Ge3 S2 Se3 Te1, 2D form by PBE+D3(BJ) => calculated bandgap energy 0.00 eV
rhombohedral Al2 As5 Ga2 In1(11-20) [R3m], 8.1 Å film by DFT (PBEsol) => calculated bandgap energy 1.00 eV
tetragonal As1 Ba1 Ni2 P1(100) [I4mm], 4.0 Å film by DFT (PBEsol) => calculated bandgap energy 0.00 eV
α-germanium(II) selenide, 2D form, 3 layers by DFT-LDA => calculated bandgap energy 0.53 eV; vs experiment: GeSe (Pnma): band gap = 1.26 eV (nanostructure, 4 layers, diffuse reflectance)
monoclinic Ag1 Cr1 P2 Se6 [C2] by rev-vdW-DF2 => calculated bandgap energy 0.53 eV
tetragonal Cl6 Cs1 K1 La1 Li1 [I-4m2] by optB88-vdW => calculated bandgap energy 4.48 eV
monoclinic Be2 Cd1 O4 Zn1 [Pm] by DFT (PBE) => calculated bandgap energy 1.52 eV
wurtzite magnesium telluride [P6₃mc] by DFT (PBEsol) => calculated bandgap energy 2.39 eV; vs experiment: band gap = 3.49 eV (β, wurtzite, direct)
tetragonal ordered Mg₀.₅Zn₀.₅O [P4/mmm] by HSE06 hybrid DFT => calculated bandgap energy 3.22 eV; vs experiment: Mg0.5Zn0.5O (alloy, P63mc): band gap = 4.5 eV (film)
cubic calcium difluoride (CaF₂) [Fm-3m], (111) face, 12.6 Å film by HSE06@PBE => calculated bandgap energy 8.77 eV; vs experiment: bulk CaF2 (Fm-3m): band gap = 12.2 eV
monoclinic Cd1 Hg1 Mg2 Te4 [Cm] by HSE06@PBE => calculated bandgap energy 1.61 eV
tetragonal ordered Hf₀.₅Zr₀.₅O₂(110) [I4₁/a], 7.1 Å film by RPBE => calculated bandgap energy 3.60 eV
trigonal Mo2 Nb1 [P-3m1] by WC => calculated bandgap energy 0.00 eV
tetragonal As1 Ba1 F1 Zn1(100) [P4/nmm], 4.2 Å film by DFT (PBE) => calculated bandgap energy 1.03 eV
tetragonal Ca4 O1 P1 Sb1 [I4mm] by HSEsol => calculated bandgap energy 1.86 eV
hexagonal ordered W₀.₅Mo₀.₅N(11-20) [P6₃/mmc], 7.2 Å film by PW91 => calculated bandgap energy 0.00 eV